Mn3CoFe4 (space group No. 123) by PET-OMat-S (machine-learned potential) → V/N 11 Å³/atom
copper antimony disulphide (space group No. 62), under an applied pressure of 3 GPa by HSE → V/N 20 Å³/atom; vs measured: CuSbS2 (Pnma) at ambient pressure: volume 20.69 Å³/atom (diffraction)
Ge6Si5C3 (space group No. 8), uniaxial strain ∥ [001]: -2% by SevenNet-0 (machine-learned potential) (remark: doubtful: it relaxed to a cell whose proportions differ from the given one's by over 8%) → V/N 17 Å³/atom
TiHfSi4 (space group No. 22), biaxially strained by -2.4% in the (001) plane by MACE-MPA-0 (machine-learned potential) → V/N 15 Å³/atom
FeV3Nb2 (space group No. 166), biaxially strained by -0.8% in the (0001) plane by SevenNet-0 (machine-learned potential) → V/N 15 Å³/atom
tungsten(IV) oxide (space group No. 141) by PET-OMAD-S (machine-learned potential) → V/N 11 Å³/atom; vs measured: WO2 (P21/c): volume 11.09 Å³/atom (diffraction)
Zr4CoN5 (space group No. 87), antiferromagnetic order between adjacent (110) planes by HSE → V/N 12 Å³/atom
Mn2CoPtNi2 (space group P4mm) by r²SCAN (remark: doubtful) → V/N 13 Å³/atom
WSSe (space group No. 187), biaxially strained by +1% in the (0001) plane by PET-OMat-S+D3(BJ) (machine-learned potential) → V/N 19 Å³/atom
nickeline (NiAs) (space group P63/mmc), +1.5% biaxial strain in the (0001) plane by CHGNet 0.3.0 (machine-learned potential) → V/N 15 Å³/atom; vs measured: unstrained NiAs (P63/mmc): volume 14.07 Å³/atom (diffraction)
HgCdSe2 (space group No. 122) by vdW-DF3-opt2 → V/N 29 Å³/atom
MgZn2SSe2 (space group P3m1) by BEEF-vdW → V/N 19 Å³/atom
PbGaMo4C2 (space group No. 187) by r²SCAN → V/N 14 Å³/atom
AlBAs2 (space group No. 160) by GGA-PBEsol → V/N 18 Å³/atom
bismuthinite (Bi2S3) (space group Pnma), at 4 GPa by PET-MAD-S 1.6+D3(BJ) (machine-learned potential) → V/N 23 Å³/atom; vs measured: Bi2S3 (Pnma) at ambient pressure: volume 25.36 Å³/atom (diffraction)
platinous sulfide (space group No. 84), biaxially strained by -1% in the (100) plane by GGA-PBEsol → V/N 17 Å³/atom; vs measured: unstrained PtS (P42/mmc): volume 18.36 Å³/atom (diffraction)
HfLi2Ba2S5 (space group No. 12) by HSE → V/N 23 Å³/atom
TiNb4C4 (space group I4/m), +2% uniaxial strain along [110] by GGA-PBEsol → V/N 12 Å³/atom
SnCuPd2 (space group No. 123), under an applied pressure of 4 GPa by optB88-vdW → V/N 16 Å³/atom
Zn2SSe (space group No. 8), ordered Cm structure with 44% unlike-atom pairs by Stillinger-Weber (force field) → V/N 21 Å³/atom
ZrRuCoGa (space group F-43m) by r2SCAN-L → V/N 15 Å³/atom
Mn4Co3Ni (space group P4/mmm) by GGA-PBEsol → V/N 11 Å³/atom
W5Ti7 (space group No. 65), biaxially strained by +3% in the (001) plane by r²SCAN → V/N 17 Å³/atom
C3S8 (space group No. 2) by rVV10 → V/N 20 Å³/atom; vs measured: volume 20.98 Å³/atom (diffraction)
Mg2SOCl2 (space group No. 5) by r2SCAN+D3(BJ) → V/N 18 Å³/atom
AlGa2InSb4 (space group No. 39) by optPBE-vdW → V/N 32 Å³/atom
Mo3Nb5 (space group No. 123) by GGA-PBEsol (remark: doubtful: it relaxed to a cell whose proportions differ from the given one's by over 8%) → V/N 17 Å³/atom
Ta2Co3Si (space group P63/mmc) by r²SCAN → V/N 12 Å³/atom
AgNi3 (space group No. 25) by SevenNet-l3i5 (machine-learned potential) → V/N 13 Å³/atom
V5W4Nb (space group No. 123) by r²SCAN → V/N 15 Å³/atom
CrNi3Te4 (space group R3m), spins parallel by GGA-PBEsol → V/N 22 Å³/atom
AlCd2CuTe4 (space group No. 121) by r²SCAN → V/N 31 Å³/atom